At the r2SCAN level, GaPt5As (P4/mmm) (+3% shear, axes [100] and [001]) shows a density of electronic states g(E) within roughly 0.2 eV on either side of the Fermi level of 0.161 states/eV per atom, a strain energy per atom of 3.350 meV atom⁻¹ and a tangential stress of 2.258 GPa.
According to rVV10, ScBi2Te4 (R-3m) has a density of electronic states g(E) within roughly 0.2 eV on either side of the Fermi level of 0.698 states/eV per atom, a stiffness matrix element C11 of 56.11 GPa, a stiffness matrix element C12 of 17.43 GPa, a stiffness matrix element C13 of 28.53 GPa, a stiffness matrix element C33 of 54.60 GPa and a stiffness matrix element C44 of 3.80 GPa.
At the optB88-vdW level, 1T-NbTe2 shows a density of electronic states g(E) within roughly 0.2 eV on either side of the Fermi level of 0.687 states/eV per atom and an average vF of 4.202 10⁵ m/s.
According to PBEsol, D03-ordered AlFe3 ([110] axis strained uniaxially by +0.75%) has a density of electronic states g(E) within roughly 0.2 eV on either side of the Fermi level of 0.889 states/eV per atom, an average vF of 2.401 10⁵ m/s, a spin polarization ratio near the Fermi energy of -37.43 %, a maximum site-projected spin moment of 2.312 μ_B, a MCA energy (positive for easy-axis anisotropy) of 0.006 meV atom⁻¹ and a volumetric magnetocrystalline anisotropy Kmc (positive for easy axis, negative for easy plane) of 0.086 MJ/m³. In experiments on unstrained AlFe3 (D03, Fm-3m), the magnetic anisotropy constant is -0.019 MJ/m³ (80 K, ordered). In experiments on unstrained AlFe3 (DO3, Fm-3m), the ordered moment is 2.16 μB (for Fe, 298 K, Fe_II site (8 Fe neighbours), spin moment, neutron diffraction).
At the r2SCAN level, Al2Co4FeW (R-3m) (remark: doubtful: two programs disagree under PBEsol) shows a density of electronic states g(E) within roughly 0.2 eV on either side of the Fermi level of 0.307 states/eV per atom.
At the optB86b-vdW level, Al4GaIr5 (P4/mmm) shows a density of electronic states g(E) within roughly 0.2 eV on either side of the Fermi level of 0.309 states/eV per atom.
At the r2SCAN+SOC level, Pd4NbTi (C2/m) (constrained to the TiVPd4 lattice) shows a density of electronic states g(E) within roughly 0.2 eV on either side of the Fermi level of 0.679 states/eV per atom.
At the r2SCAN level, Al4NiPt2Ir (Cmmm) shows a density of electronic states g(E) within roughly 0.2 eV on either side of the Fermi level of 0.327 states/eV per atom.
According to r2SCAN, PdCo (R-3m) (at 9 GPa) has a density of electronic states g(E) within roughly 0.2 eV on either side of the Fermi level of 0.987 states/eV per atom, an average vF of 3.940 10⁵ m/s, a spin polarization ratio near the Fermi energy of -74.79 % and a maximum site-projected spin moment of 2.060 μ_B. Experimentally, PdCo (phase not stated) at ambient pressure has an ordered moment of 1.97 μB (for Co, neutron diffraction).
According to r2SCAN, HgFeO (C2/m) (ferromagnetic (010) planes stacked antiferromagnetically) (remark: doubtful: the cells may differ in a second way, such as a distortion that only some of them made, so their differences needn't come from the stated change) has a density of electronic states g(E) within roughly 0.2 eV on either side of the Fermi level of 0.236 states/eV per atom.
At the PBEsol+D3(BJ) level, Mo3NbHf2 (R-3m) (biaxially strained by -2% in the (0001) plane) shows a density of electronic states g(E) within roughly 0.2 eV on either side of the Fermi level of 0.582 states/eV per atom, a strain energy per atom of 15.51 meV atom⁻¹ and a mean in-plane stress (negative in compression) of -7.284 GPa.
According to LDA, Bi2RuFeO6 (P4/mmm) (at 10 GPa) has a density of electronic states g(E) within roughly 0.2 eV on either side of the Fermi level of 0.547 states/eV per atom, a spin polarization ratio near the Fermi energy of -33.10 % and a maximum site-projected spin moment of 3.117 μ_B.
At the PBEsol level, Al4Se3S2 (C2/m) shows a density of electronic states g(E) within roughly 0.2 eV on either side of the Fermi level of 0.218 states/eV per atom.
At the PBEsol level, SnCuU (P6_3/mmc) (biaxially strained by +2% in the (0001) plane) shows a density of electronic states g(E) within roughly 0.2 eV on either side of the Fermi level of 1.315 states/eV per atom, a spin polarization ratio near the Fermi energy of 38.66 %, a maximum site-projected spin moment of 2.067 μ_B, a strain energy per atom of 8.616 meV atom⁻¹ and a mean in-plane stress (negative in compression) of 3.575 GPa.
According to PBEsol, MoV3C4 (P4/mmm) (constrained to the V3CrC4 lattice) has a density of electronic states g(E) within roughly 0.2 eV on either side of the Fermi level of 0.483 states/eV per atom, a modulus of rigidity (Hill average) of 254.5 GPa, a VRH-averaged elastic modulus E of 638.2 GPa, a stiffness matrix element C11 of 757.8 GPa, a stiffness matrix element C12 of 366.4 GPa and a stiffness matrix element C13 of 180.6 GPa.
According to r2SCAN, AlCoRuZr (F-43m) has a density of electronic states g(E) within roughly 0.2 eV on either side of the Fermi level of 0.079 states/eV per atom, a modulus of rigidity (Hill average) of 107.9 GPa, a VRH-averaged elastic modulus E of 273.0 GPa, a stiffness matrix element C11 of 333.9 GPa, a stiffness matrix element C12 of 131.1 GPa and a stiffness matrix element C13 of 116.4 GPa.
At the HSE06 level, PbZr4SiN2 (P2/m) shows a density of electronic states g(E) within roughly 0.2 eV on either side of the Fermi level of 0.318 states/eV per atom, a modulus of rigidity (Hill average) of 72.15 GPa, a VRH-averaged elastic modulus E of 187.0 GPa, a Poisson's ratio (Hill) of 0.296, a vL (polycrystal) of 5.654 km s⁻¹ and a transverse acoustic velocity vT in polycrystalline form of 3.044 km s⁻¹.
According to vdW-DF2, Ir3Sc4 (R-3m) ([11-20] axis strained uniaxially by +1%) has a density of electronic states g(E) within roughly 0.2 eV on either side of the Fermi level of 0.559 states/eV per atom.
At the LAK level, Pd5Co (Cmmm) shows a density of electronic states g(E) within roughly 0.2 eV on either side of the Fermi level of 0.971 states/eV per atom, a spin polarization ratio near the Fermi energy of -70.56 % and a maximum site-projected spin moment of 2.326 μ_B.
At the PBEsol level, Ni2Pt2Co3Mn3 (P4mm) shows a density of electronic states g(E) within roughly 0.2 eV on either side of the Fermi level of 1.079 states/eV per atom, a spin polarization ratio near the Fermi energy of -36.79 % and a maximum site-projected spin moment of 3.492 μ_B.
According to PBEsol, PdAuIn4 (P4/mmm) has a density of electronic states g(E) within roughly 0.2 eV on either side of the Fermi level of 0.330 states/eV per atom.
According to MGGAC, Ir4FeSr2Ge3 (P-4m2) (uniaxially strained by +1.5% along [110], zero transverse strain) has a density of electronic states g(E) within roughly 0.2 eV on either side of the Fermi level of 0.482 states/eV per atom, a spin polarization ratio near the Fermi energy of -31.44 % and a maximum site-projected spin moment of 3.269 μ_B.
At the PBEsol level, Ga2Cu2La (P4/nmm) (constrained to the SrCu2Ga2 lattice) shows a density of electronic states g(E) within roughly 0.2 eV on either side of the Fermi level of 0.659 states/eV per atom.
According to WC, CuNb2 (P6_3/mmc) (at 10 GPa) has a density of electronic states g(E) within roughly 0.2 eV on either side of the Fermi level of 0.876 states/eV per atom.
At the PBEsol+SOC level, Sn5RuU (P4/mmm) shows a density of electronic states g(E) within roughly 0.2 eV on either side of the Fermi level of 1.241 states/eV per atom, a maximum site-projected spin moment of 1.700 μ_B and a maximum absolute site-resolved orbital moment m_orb of 2.083 μ_B.
According to PBEsol, CdPb2NSb (P4/mmm) has a density of electronic states g(E) within roughly 0.2 eV on either side of the Fermi level of 0.300 states/eV per atom.
At the r2SCAN level, TaSi3C4 (Amm2) (at 12 GPa) shows a density of electronic states g(E) within roughly 0.2 eV on either side of the Fermi level of 0.234 states/eV per atom.
According to PBEsol, Al4Hf2Y (I4/mmm) (biaxially strained by -0.8% in the (001) plane) has a density of electronic states g(E) within roughly 0.2 eV on either side of the Fermi level of 0.787 states/eV per atom, a strain energy per atom of 1.642 meV atom⁻¹ and a mean in-plane stress (negative in compression) of -1.658 GPa.
At the r2SCAN-L level, RuPrSi (P4/nmm) (remark: 4f moments left out) shows a density of electronic states g(E) within roughly 0.2 eV on either side of the Fermi level of 0.733 states/eV per atom and a maximum site-projected spin moment of 0.000 μ_B. When RuPrSi (P4/nmm) is measured, the ordered moment is 2.67 μB (for Pr, neutron diffraction).
At the MS0 level, Ag3NiO6 (Cmmm) (constrained to the NiCu3O6 lattice) shows a density of electronic states g(E) within roughly 0.2 eV on either side of the Fermi level of 0.737 states/eV per atom.
At the r2SCAN level, Cd3Au4Zr2 (P-3m1) shows a density of electronic states g(E) within roughly 0.2 eV on either side of the Fermi level of 0.417 states/eV per atom, a modulus of rigidity (Hill average) of 30.97 GPa, a VRH-averaged elastic modulus E of 85.56 GPa, a stiffness matrix element C11 of 193.9 GPa, a stiffness matrix element C12 of 102.6 GPa and a stiffness matrix element C13 of 79.94 GPa.
At the r2SCAN level, Ni6Rh2Mn (C2/m) shows a density of electronic states g(E) within roughly 0.2 eV on either side of the Fermi level of 0.980 states/eV per atom, a spin polarization ratio near the Fermi energy of -48.62 % and a maximum site-projected spin moment of 3.638 μ_B.